{"compound": "As2AlB3N6", "space_group": "P3m1", "system": "at 6 GPa", "method": "PBE+D3(BJ)", "lattice parameter a [Å]": 2.644, "c-axis lattice parameter [Å]": 19.38, "density ρ [g/cm^3]": 4.153, "mean nearest-neighbour distance [Å]": 1.711, "shortest As–neighbor distance in the first coordination shell [Å]": 1.854, "maximum first-shell As–neighbour separation r_max [Å]": 2.015}
{"compound": "MgCdC2S6", "space_group": "R-3", "system": "+1% biaxial strain in the (0001) plane, other dimensions held", "method": "DFT-PBE", "m_h* (harmonic average over directions) [m0]": 1.173, "strain energy E_s [meV per atom]": 1.508, "⟨σ_∥⟩ (tension positive) [GPa]": 1.271}
{"compound": "Cu2TiZr", "space_group": "P4mm", "method": "DFT-PBEsol", "density of states N(E) averaged over approximately E_F ± 0.4 eV [states/eV per atom]": 1.116, "spin polarization ratio near the Fermi energy [%]": -0.13, "largest atomic spin magnetic moment [μ_B]": 0.585}
{"compound": "RuTiAl2", "space_group": "Fm-3m", "method": "DFT-PBEsol", "volume [Å3/atom]": 14.3}
{"compound": "Mg2Si", "space_group": "Fm-3m", "experiment": "bulk modulus = 55 GPa (Voigt average from measured stiffnesses)", "method": "PET-MAD-S 1.6+D3(BJ) (machine-learned potential)", "B_0 [GPa]": 63}
{"compound": "AlInZn3O6", "space_group": "R3m", "system": "-1.2% uniaxial strain along [1-100]", "method": "DFT-PBEsol", "strain energy E_s [meV per atom]": 0.832, "uniaxial stress (tension positive) [GPa]": -1.767}
{"compound": "Ga2InScO6", "space_group": "P-3m1", "method": "SevenNet-l3i5 (machine-learned potential)", "B_0 [GPa]": 171}
{"compound": "HgRu3C", "space_group": "Pm-3m", "system": "-3% uniaxial strain along [110]", "method": "rev-vdW-DF2", "remark": "doubtful", "largest atomic spin magnetic moment [μ_B]": 0.000, "strain energy E_s [meV per atom]": 10.89, "uniaxial stress (tension positive) [GPa]": -8.689}
{"compound": "Ga4TeSe3", "space_group": "P3m1", "system": "-1.2% uniaxial strain along [11-20]", "method": "PBE+D3(BJ)", "computed smallest direct gap [eV]": 0.596}
{"compound": "Sn6Ti6Sc", "space_group": "P6/mmm", "method": "SevenNet-0 (machine-learned potential)", "volume [Å3/atom]": 20.9}
{"compound": "TiHfSrPbO6", "space_group": "F-43m", "method": "DFT-PBE", "volume [Å3/atom]": 13.3}
{"compound": "wurtzite CdS", "space_group": "P63mc", "system": "+1.6% biaxial strain in the (0001) plane, other dimensions held", "method": "DFT-PBE", "mean nearest-neighbour distance [Å]": 2.596, "shortest Cd–neighbor distance in the first coordination shell [Å]": 2.596, "maximum first-shell Cd–neighbour separation r_max [Å]": 2.597}
{"compound": "ilmenite TiNiO3", "system": "+1.2% uniaxial strain along [1-100]", "experiment": "unstrained TiNiO3 (R-3): volume = 10.08 Å³/atom (diffraction)", "method": "rigid-ion Morse (force field)", "volume [Å3/atom]": 10.5}
{"compound": "MoReS2Se2", "space_group": "P3m1", "method": "DFT-PBE", "remark": "doubtful: it includes the strain energy of another functional's geometry", "formation energy [eV atom⁻¹]": -0.47}
{"compound": "2H-WSe2", "space_group": "P63/mmc", "system": "+2% biaxial strain in the (0001) plane", "experiment": "unstrained WSe2 (P63/mmc): volume = 20.26 Å³/atom (diffraction)", "method": "DFT (LDA)", "volume [Å3/atom]": 20.1}
{"compound": "alpha-Ti", "system": "+0.5% biaxial strain in the (0001) plane", "method": "MACE-MPA-0 (machine-learned potential)", "lowest optical-branch frequency at the BZ center (negative for an imaginary mode) [cm-1]": 109.9}
{"compound": "MoWSe2Te2", "space_group": "P-6m2", "method": "LDA (VWN)", "m_h* (harmonic average over directions) [m0]": 0.592}
{"compound": "Ni5PdGeSi5", "space_group": "Pmm2", "method": "DFT-PBE", "density of states N(E) averaged over approximately E_F ± 0.4 eV [states/eV per atom]": 0.285}
{"compound": "InN", "experiment": "C12 = 104 GPa (298 K); InN (P63mc): C11 = 225 GPa (film, grazing-incidence inelastic x-ray scattering), C13 = 108 GPa (film, grazing-incidence inelastic x-ray scattering), C33 = 265 GPa (film, grazing-incidence inelastic x-ray scattering)", "method": "DFT-PBE", "G_H [GPa]": 48.18, "modulus of elasticity (Hill average) [GPa]": 126.3, "elastic stiffness c11 [GPa]": 183.0, "elastic stiffness c12 [GPa]": 86.24, "elastic stiffness c13 [GPa]": 71.00, "elastic stiffness c33 [GPa]": 182.1}
{"compound": "ZnS", "space_group": "P3m1", "system": "-2% biaxial strain in the (0001) plane", "method": "DFT-PBEsol", "ε_⊥ (normal to the (0001) plane) [%]": 1.320}
{"compound": "Fe2SSe", "space_group": "P-6m2", "system": "at 4 GPa", "method": "DFT-PBEsol", "volume [Å3/atom]": 12.5}
{"compound": "Sn2GeSiO8", "space_group": "Cmmm", "system": "-1.2% uniaxial strain along [001]", "method": "DFT-PBEsol", "volume [Å3/atom]": 10.3}
{"compound": "ScGe2TaO6", "space_group": "Fm-3m", "system": "at 1.5 GPa", "method": "DFT-PBEsol", "conduction-band effective mass [m0]": 0.28}
{"compound": "GaAlNP", "space_group": "P3m1", "method": "DFT (r2SCAN)", "formation energy [eV atom⁻¹]": -0.55}
{"compound": "W2MoO9", "space_group": "Cmmm", "system": "+3% biaxial strain in the (100) plane, other dimensions held", "method": "HSE06@PBE", "computed smallest direct gap [eV]": 2.538}
{"compound": "monoclinic HfO2", "space_group": "P21/c", "system": "-4.5% biaxial strain in the (010) plane", "method": "DFT-PBE", "maximum first-shell O–neighbour separation r_max [Å]": 2.229, "ε_⊥ (normal to the (010) plane) [%]": 3.317}
{"compound": "α-MgSO4", "system": "-1.5% biaxial strain in the (001) plane, other dimensions held", "method": "DFT-PBEsol", "remark": "doubtful", "m_h* (harmonic average over directions) [m0]": 1.986}
{"compound": "In3PAs2", "space_group": "Imm2", "method": "DFT-PBE", "remark": "doubtful", "θ_D from the mean sound velocity [K]": 247.4}
{"compound": "WTaS2Se2", "space_group": "P3m1", "method": "DFT (LDA)", "volume [Å3/atom]": 18.8}
{"compound": "SnSi7", "space_group": "Pmm2", "method": "DFT (LDA)", "volume [Å3/atom]": 21.0}
{"compound": "NbCoF6", "space_group": "P42/mcm", "method": "PBE+U", "computed band gap on the k-point mesh, which may exceed the true gap (0 if below 0.1 eV) [eV]": 0.11}
{"compound": "CuMg2O3", "space_group": "Immm", "method": "DFT-PBEsol", "density of states N(E) averaged over approximately E_F ± 0.2 eV [states/eV per atom]": 0.114}